Calculated properties

r2SCAN meta-GGA gives V_Si^{×} in Mg2SiTe4 [I-42m, tetragonal] (supercell of 56 atoms) an average outward movement of the atoms coordinating the defect site of -0.271 Å and a greatest distance moved by any host atom of 0.598 Å.
SOGGA gives Li_Au in Au2Cu13 intermetallic [P-1, triclinic] (site fraction 1/4) a density of states within about 0.4 eV of the Fermi energy of 0.300 states/eV per atom.
SevenNet-0 (machine-learned potential) gives the (10-10) surface of BaPdIn intermetallic [P-62m, hexagonal] (6.7-Å-thick slab) a surface formation energy of 0.33 J/m2.
PBEsol+SOC predicts that the (100) surface of FeCoPd2 intermetallic [I4/mmm, tetragonal] (3.7-Å-thick slab) has a magnetization M of 1.46 μB per atom.
r2SCAN+D3(BJ) predicts that N_O (site 2 of 2) in calcium tin oxide (CaSn2O3) [Pnma, orthorhombic] (8.33% N substitution) has a lattice parameter a of 5.771 Å, a unit-cell edge length b of 13.89 Å, a unit cell dimension c of 5.411 Å, a mean distance between the dopant and its 4 nearest neighbours of 2.238 Å and a volume change per atom of 0.619 %.
DFT (PBEsol) gives Co2Ag [P-3m1] (remark: without LO-TO splitting) a top zone-centre optical mode of 302 cm-1.
DFT-LDA predicts that a nanosheet of tin zinc selenide (SnZnSe2) [P6_3mc, hexagonal] (1-layer) (remark: doubtful: it includes the strain energy of another functional's geometry) has a heat of formation of -0.33 eV per atom.
BEEF-vdW predicts that V_Co^{×} (next to 4 Co and 4 Fe) in FeCo2 intermetallic [P4/mmm, tetragonal] (Co-rich case, periodic cell with 24 atoms) (remark: doubtful: it includes the strain energy of another functional's geometry) has an energy of formation of 1.29 eV.
HSE06 hybrid DFT gives the (100) surface of Co2PtNi intermetallic [I4/mmm, tetragonal] (3.6-Å-thick slab) (remark: doubtful: it includes the strain energy of another functional's geometry) a surface formation energy of 1.74 J/m2.
When Mg0.25Zn0.75S (alloy, P63mc) is measured, the band gap is 3.95 eV (film, 300 K, optical transmission). DD-r2SCANH gives V_Zn^{×} (site 5 of 6) in ordered Mg0.25Zn0.75S [P3m1, trigonal] (supercell of 48 atoms) (remark: doubtful: the moment doesn't fit the electron count, so bands are partly filled on this k-mesh) a calculated max. energy gap near EF of 3.045 eV, a calculated electronic gap between occupied and empty levels of 0.000 eV, a net spin magnetisation per cell of 1 μB and a largest single-site spin moment (m_max) of 0.433 μB.
GAM predicts that P_N (next to 6 Ta) in tantalum molybdenum nitride (Ta3MoN2) [P3m1, trigonal] (site fraction 1/8) has a density of states within about 0.4 eV of the Fermi energy of 0.569 states/eV per atom.
PBEsol+SOC predicts that the (0001) surface of MnNi3 intermetallic [P6_3/mmc, hexagonal] (4.0-Å-thick slab) has a largest single-site spin moment (m_max) of 3.654 μB and a largest absolute orbital contribution to an atom's magnetic moment of 0.031 μB.
BLYP gives a (001) film of CsBH4 (about 14 Å thick (on the ordered crystal's own axes), with Cl for the outermost H) an electron affinity χ of 2.26 eV.
DFT (PBEsol) gives the (110) surface of VAgAl2 [P4/mmm] (5.8 Å film) a WF of 4.38 eV.
As measured, ZnSiO3 (C2/c) has a volume of 11.05 Å³/atom (diffraction). PBEsol+U predicts that zinc metasilicate ilmenite has a volume per atom of 8.8 Å3/atom.
r2SCAN+D3(BJ)-ATM predicts that a vanadium-on-Hf substitution (site 4 of 4) in ordered HfS1.5Se0.5 [P3m1, trigonal] (site fraction 1/12) (remark: doubtful: the moment doesn't fit the electron count, so bands are partly filled on this k-mesh) has a calculated max. energy gap near EF of 0.230 eV and a calculated electronic gap between occupied and empty levels of 0.000 eV.
r2SCAN meta-GGA gives Pt_Bi in alpha-bismuth ferrite (site fraction 1/8) a lattice parameter a of 5.531 Å, a unit cell dimension c of 13.86 Å and a mean distance between the dopant and its 6 nearest neighbours of 2.159 Å.
DFT (PBEsol) gives O_N (site 4 of 4) in titanium vanadium nitride (Ti5VN3) [Cmmm, orthorhombic] (site fraction 1/12) a substitution energy E_sub of -1.41 eV.
DFT (PBEsol) predicts that BaPbFeNbO6 [F-43m, cubic] has a largest single-site spin moment (m_max) of 3.917 μB and an energy of mixing ΔE_mix (reference states: Ba2FeNbO6 and Pb2FeNbO6, both in space group Fm-3m) of 0.349 meV per atom.
DFT (PBEsol) predicts that Sn4GeC3 [Cm, monoclinic] (remark: doubtful: the cell and its end members may not have kept one structure) has an energy of mixing ΔE_mix (reference states: SnGe and SnC, both in space group C2/m) of 169.2 meV per atom.
r2SCAN meta-GGA predicts that Ag_Sn^{×} (4-fold site) in barium silver tin germanide (Ba2Ag4Sn3Ge) [P-4m2, tetragonal] (supercell of 30 atoms) has a density of states within about 0.4 eV of the Fermi energy of 0.456 states/eV per atom.
PBEsol+D3 predicts that the (001) surface of RbHgSbSe3 [P2_1/c, monoclinic] (4.2-Å-thick slab) has an ionisation energy of 4.42 eV.
r2SCAN meta-GGA gives Ti substituting for Zr (site 2 of 3) in HfZrC2 [P3m1] (1 in 9) a lattice parameter a of 3.294 Å, a unit cell dimension c of 16.13 Å, a mean distance between the dopant and its 6 nearest neighbours of 2.285 Å and a volume change per atom of -1.176 %.
DFT (PBEsol) predicts that Y_Al^{×} in calcium yttrium aluminum oxide (CaY2AlO) [P4/mmm, tetragonal] (supercell of 30 atoms) has a density of states within about 0.4 eV of the Fermi energy of 0.675 states/eV per atom.
HSE12s predicts that V_Ga^{×} (site 5 of 7) in Ga7P3As4 [R3m, rhombohedral] (supercell of 42 atoms) (remark: doubtful: the moment doesn't fit the electron count, so bands are partly filled on this k-mesh) has a calculated max. energy gap near EF of 0.867 eV, a calculated electronic gap between occupied and empty levels of 0.000 eV, a net spin magnetisation per cell of 2.679 μB and a largest single-site spin moment (m_max) of 0.452 μB.
DFT (PBEsol) gives As_Sb in InGa3P3Sb [Pmm2, orthorhombic] (site fraction 1/4) a density of states within about 0.4 eV of the Fermi energy of 0.030 states/eV per atom.
PET-OMat-S (machine-learned potential) gives Hg2MgBe2Se3Te2 [Cm] a volume per atom of 26.3 Å3/atom.
N12 predicts that FePd7 intermetallic [Fm-3m, cubic] has a density of states within about 0.4 eV of the Fermi energy of 1.347 states/eV per atom, a spin polarisation of the electronic states near the Fermi level of -34.90 % and a largest single-site spin moment (m_max) of 3.189 μB.
r2SCAN+rVV10 predicts that barium strontium iron oxide (BaSr2Fe3O9) [P-3m1, trigonal] has a magnetization M of 0.79 μB per atom.
r2SCAN meta-GGA predicts that Ni_Ga (site 2 of 6) in Ga3AlP3Sb [P3m1, trigonal] (site fraction 1/18) has a substitution energy E_sub of 0.13 eV.
PET-OMat-S (machine-learned potential) predicts that indium mercury selenide (In4HgSe3) [Pmn2_1, orthorhombic] has a heat of formation of -0.33 eV per atom.
DFT (PBEsol) gives Cr_Pt in a sheet of manganese platinum oxide (MnPt3O8) (site fraction 1/9) an electron affinity χ of 6.70 eV.